Ga₂PbIr₂ (space group P6₃/mmc, No. 194) / r²SCAN / volume per atom 18.6 Å^3/atom
Hf2ZrVMn2Si4 (space group Cm), +2.4% uniaxial strain along [010] / PBEsol / volume per atom 15.1 Å^3/atom
Nb₂RuCu (space group P4/mmm, No. 123) / PBEsol / volume per atom 15.0 Å^3/atom
Lu₂CN₂O₂ (space group P3̄m1, No. 164) / r²SCAN / volume per atom 13.1 Å^3/atom
Nb7Sn (space group I4/mmm) / MACE-MPA-0 (machine-learned potential) / volume per atom 18.5 Å^3/atom
RbKCs₂Se₆ (space group Cm, No. 8) / PET-OMAD-S (machine-learned potential) / volume per atom 33.3 Å^3/atom
cabriite (SnCuPd₂) / r²SCAN / volume per atom 15.5 Å^3/atom
SrNa₄Te₂F₂ (space group P4/mmm, No. 123), P = 2 GPa / r2SCAN+D3(BJ) / volume per atom 25.6 Å^3/atom
Sn₃Pd (space group Cmce, No. 64), biaxially strained by +1% in the (100) plane / PET-OMat-S (machine-learned potential) / volume per atom 24.0 Å^3/atom; vs lab value: unstrained Sn3Pd (Cmce): volume 22.60 Å³/atom (diffraction)
Sb₂Te₃ (space group R3̄c, No. 167), uniaxially strained by +2% along [11̄00] / LDA / volume per atom 34.0 Å^3/atom; vs lab value: unstrained Sb2Te3 (R-3m): volume 31.24 Å³/atom (diffraction)
Hg3Zn5S6Te2 (space group P3m1), +1% uniaxial strain along [0001] / HSE06 / volume per atom 24.5 Å^3/atom
C10H20MgO12 (space group P-1), at 1 GPa / PET-OMat-S+D3(BJ) (machine-learned potential) / volume per atom 8.2 Å^3/atom; vs lab value: C10H20MgO12 (P-1) at ambient pressure: volume 8.84 Å³/atom (296 K, diffraction)
AuBGeS4 (space group I-4) / MS0 / volume per atom 19.5 Å^3/atom
Zn₂CaS₃ (space group C2/m, No. 12) / r²SCAN / volume per atom 18.5 Å^3/atom
CdCu₄Zr (space group F4̄3m, No. 216) / HSE06 / volume per atom 14.6 Å^3/atom
AlRbAsH (space group P6₃mc, No. 186) / PBEsol / volume per atom 22.9 Å^3/atom